Simulation summary

Ta$_{2}$GaC MAX phase; PBEsol; bulk resistivity at room temperature 17.8 μΩ cm
Ti2RhPtGa2 [P-6m2]; r2SCAN; bulk resistivity at room temperature 31.2 μΩ cm
CuPdIn [C2/m], on the lattice of PtPdIn; r2SCAN; bulk resistivity at room temperature 12.3 μΩ cm
Hf$_{3}$TiCN$_{3}$ [I4mm]; r2SCAN; bulk resistivity at room temperature 20.5 μΩ cm
Ti3Ir2NiZn3 [P-62m], on the lattice of Ti3Ir2NiAl3; PBEsol; bulk resistivity at room temperature 112.1 μΩ cm
Mg3Y [I4/mmm]; r2SCAN; bulk resistivity at room temperature 24.3 μΩ cm
Sr$_{2}$Y [I4/mmm], lattice fixed to that of Sr$_{2}$Ca; PBEsol (remark: doubtful); bulk resistivity at room temperature 131.6 μΩ cm
MgPt$_{4}$AgSb [P4/mmm]; PBEsol; bulk resistivity at room temperature 7.5 μΩ cm
ordered Ti$_{1.5}$Zr$_{1.5}$Au [R32]; PBEsol; bulk resistivity at room temperature 42.0 μΩ cm
MoPd$_{5}$ [P$\bar{6}$2m]; r2SCAN; bulk resistivity at room temperature 46.7 μΩ cm
HfCoGe$_{2}$Si$_{2}$ [R3m]; r2SCAN; bulk resistivity at room temperature 19.0 μΩ cm
HfIrRh$_{2}$ [P4/mmm]; PBEsol; bulk resistivity at room temperature 10.0 μΩ cm
Cu3Au-type Pt$_{3}$In; r2SCAN; bulk resistivity at room temperature 21.5 μΩ cm
VAl [Cmmm]; r2SCAN; bulk resistivity at room temperature 12.3 μΩ cm
Ni$_{3}$Sn [I4/mmm]; r2SCAN; bulk resistivity at room temperature 7.2 μΩ cm [experiment: Ni3Sn (P63/mmc): resistivity = 6.5 μΩ cm (single crystal, 300 K, resistivity with current along c)]
MgRh$_{6}$Si$_{4}$ [P$\bar{6}$m2]; r2SCAN; bulk resistivity at room temperature 25.1 μΩ cm
VPd$_{2}$Ag [P4/mmm]; PBEsol; bulk resistivity at room temperature 20.6 μΩ cm
HfRhCuAl [F$\bar{4}$3m]; PBEsol; bulk resistivity at room temperature 47.7 μΩ cm
ScZrSnC [P$\bar{3}$m1]; r2SCAN (remark: doubtful: the k-mesh, or the interpolation on it, may be too coarse); bulk resistivity at room temperature 35.0 μΩ cm
BaPt$_{2}$Al$_{2}$ [I4/mmm], lattice fixed to that of BaPt$_{2}$Zn$_{2}$; r2SCAN; bulk resistivity at room temperature 20.4 μΩ cm
TiNbSi [I4mm]; r2SCAN; bulk resistivity at room temperature 45.0 μΩ cm
Ta$_{2}$V$_{4}$C$_{3}$ [P3m1]; PBEsol (remark: doubtful); bulk resistivity at room temperature 35.5 μΩ cm
Rh$_{2}$CuGa [Fm$\bar{3}$m]; PBEsol; bulk resistivity at room temperature 8.0 μΩ cm
V$_{4}$AgAlC$_{2}$ [P$\bar{6}$m2]; PBEsol; bulk resistivity at room temperature 24.0 μΩ cm